Computed values

Formula	Symmetry	Case	experiment	Method	Remark	Result
Rh3Ni3Sc2B4	Cmmm, orthorhombic	-	-	PBEsol	-	electronic DOS in a window of about ±0.4 eV centered on the Fermi energy 0.418 states/eV per atom; G_Hill 122.2 GPa; E_Hill 311.5 GPa; ω_max(Γ) of the simulation cell 766.2 cm-1; ν (Hill average) 0.274; longitudinal wave speed cL in a polycrystal 7.229 km/s
Y3As2Se	C2/m, monoclinic	-	-	r2SCAN	-	electronic DOS in a window of about ±0.4 eV centered on the Fermi energy 0.278 states/eV per atom; ω_max(Γ) of the simulation cell 208.9 cm-1
AlMg	Cmmm, orthorhombic	in the unit cell of MgZn	-	HSE06	doubtful: the k-mesh, or the interpolation on it, may be too coarse	electronic DOS in a window of about ±0.4 eV centered on the Fermi energy 0.313 states/eV per atom
HfZrVN3	P-6m2	-	-	rev-vdW-DF2	-	electronic DOS in a window of about ±0.4 eV centered on the Fermi energy 0.539 states/eV per atom
Ga3Au6Nb2Ta	Cmmm, orthorhombic	-	-	vdW-DF-C09	-	electronic DOS in a window of about ±0.4 eV centered on the Fermi energy 0.525 states/eV per atom
Sn3C3Pb2	R3m, rhombohedral	-	-	rev-vdW-DF2	-	electronic DOS in a window of about ±0.4 eV centered on the Fermi energy 0.309 states/eV per atom
AlAg2Gd3	P4/mmm, tetragonal	-	-	HSE06	-	electronic DOS in a window of about ±0.4 eV centered on the Fermi energy 0.609 states/eV per atom; spin polarization around the Fermi energy 21.35 %; maximum local spin moment 7.282 μ_B
Nb2MoRu9	P-3m1	-	-	HSEsol	-	electronic DOS in a window of about ±0.4 eV centered on the Fermi energy 0.806 states/eV per atom; ω_max(Γ) of the simulation cell 231.7 cm-1
TaZrB4	P6/mmm, hexagonal	superlattice, 1/1 stacking	-	HISS	-	electronic DOS in a window of about ±0.4 eV centered on the Fermi energy 0.191 states/eV per atom
Ta5NbC3	Cm	-	-	LAK	-	electronic DOS in a window of about ±0.4 eV centered on the Fermi energy 0.346 states/eV per atom
GaAl2Zn3Ir6	Immm, orthorhombic	sheared by +2.4% between the [001] and [010] axes	-	PBEsol	-	electronic DOS in a window of about ±0.4 eV centered on the Fermi energy 0.314 states/eV per atom; energy relative to the unstrained structure 3.238 meV per atom; shear stress component 3.217 GPa
hexagonal titanium diboride	-	-	-	HSE12s	-	electronic DOS in a window of about ±0.4 eV centered on the Fermi energy 0.115 states/eV per atom
GaCo4La	Cmmm, orthorhombic	-	GaCo4La (alloy, P6/mmm): ordered moment = 0.6 μB (for Co, 293 K, neutron powder diffraction)	HSE06	-	electronic DOS in a window of about ±0.4 eV centered on the Fermi energy 0.333 states/eV per atom; spin polarization around the Fermi energy 11.33 %; maximum local spin moment 2.170 μ_B
NiScGe	Pnma, orthorhombic	in the unit cell of TiNiGe	-	PBEsol	-	electronic DOS in a window of about ±0.4 eV centered on the Fermi energy 0.478 states/eV per atom
SnGe5P6	Cm, monoclinic	-	-	HSE06+D3(BJ)	-	electronic DOS in a window of about ±0.4 eV centered on the Fermi energy 0.035 states/eV per atom
Rh6MgSi4	P-6m2, hexagonal	-	-	BLYP	-	electronic DOS in a window of about ±0.4 eV centered on the Fermi energy 0.427 states/eV per atom